First-principles data

Ni3PtGeSi3 (Pm)
functional: DFT-PBE
mean distance from Pt to its 10 nearest neighbours: 2.608 Å
mean distance from Ni to its 10 nearest neighbours: 2.560 Å

MoSSe (P-3m1), sheet, 1 layer
functional: DFT-PBEsol
remark: doubtful
ionization potential: 5.3 eV

Li4PbSe2I2 (P4/mmm), neutral Pb-on-Se antisite, 36-atom cell
functional: DFT-PBEsol
mean outward shift of the defect site's first shell of neighbours: 0.148 Å
largest shift of a host atom: 1.332 Å

Ru-Co-Cu-Al compound Ru2CoCuAl2 (Cmmm), (100) facet, 6.2 Å thin film
functional: DFT-PBE
net moment: 0.3 μB per atom

fluorite-type platinum dialuminide
functional: DFT-PBE
remark: doubtful: it includes the strain energy of another functional's geometry
energy of formation: -0.9 eV per atom
measured: formation enthalpy -252 kJ/mol, or -0.8706 eV/atom (quoted from the de Boer and Pretorius compilations)

ZrTi4N5 (zirconium titanium nitride) (I4/m), (001) facet, 8.6 Å thin film
functional: DFT-PBEsol
surface energy: 1.5 J/m²

CoPtSi2 (Pmc21), (010) surface, 5.9 Å film
functional: DFT (LDA)
remark: doubtful: it includes the strain energy of another functional's geometry
surface energy: 2.7 J/m²

Hf-Ti-Ga compound HfTiGa4 (I-4m2), neutral antisite Ga on the Ti sublattice (Ga(Ti)), supercell size: 24 atoms, reference: pure elements
functional: DFT-PBE
defect formation energy: 1.9 eV